compound  symmetry  case  functional  remark  hole effective mass (harmonic mean over directions) [m0]  measured
HfZrGeSiO8  #3  2/2 superlattice  rSCAN  -  1.545  -
Li2NbBiO6  #148  1/1 superlattice  PBEsol  -  2.252  -
YBiSc2O6  #164  1/1 superlattice  PBE  -  1.653  -
ordered Hf0.5Zr0.5Cl4  #2  2/2 superlattice  PBE+D3(BJ)  doubtful  1.950  -
AlGaAsP  #25  2/2 superlattice  PBE  -  0.211  -
cubic BaZrO3  Pm-3m  -  PBE+U  doubtful  1.206  -
CsSnP  #186  -  PBEsol  -  0.335  -
CdZnSeS  #115  4/4 superlattice  r2SCAN  -  0.373  -
Sc2InN3  #71  -  WC  doubtful  0.579  -
ScGaO3  #194  -  WC  -  1.066  -
strontium disulfide  #139  -  optB88-vdW  -  0.845  -
ordered ZnS0.5Te0.5  #115  -  PBE  -  0.246  -
Ga2AlInO6  #8  1/1 superlattice  PBEsol  -  3.040  -
MoSeTe  #187  -  optB88-vdW  -  0.849  -
YScIn2Al2N6  #156  2/2 superlattice  PBEsol  doubtful: the cell may not be fully relaxed  0.980  -
Pb2Sn2SeSTe2  #6  1/1 superlattice  GLLB-SC  doubtful  0.123  -
2H-tungsten diselenide  -  -  r²SCAN+D3(BJ)  -  0.812  WSe2 (2H (Bernal-stacked) bilayer, P63/mmc): hole mass = 0.38 m_e (few layers, 2 layers, scanning SET compressibility)
ordered Mg0.5Zn0.5S  #156  -  LDA  -  0.458  -
AlGaP2O8  #5  2/2 superlattice  LDA  -  2.977  -
InGa2AlAs2P2  #6  2/2 superlattice  PBEsol  -  0.153  -
Li2SrNb2O7  #139  -  PBEsol  -  1.596  -
Zr2GeSiO8  #6  -  PBEsol  -  1.830  -
WMoSeSTe2  #156  1/1 superlattice  PBE+D3(BJ)  -  0.998  -
Ag2TaNbO6  #148  1/1 superlattice  r2SCAN  -  1.762  -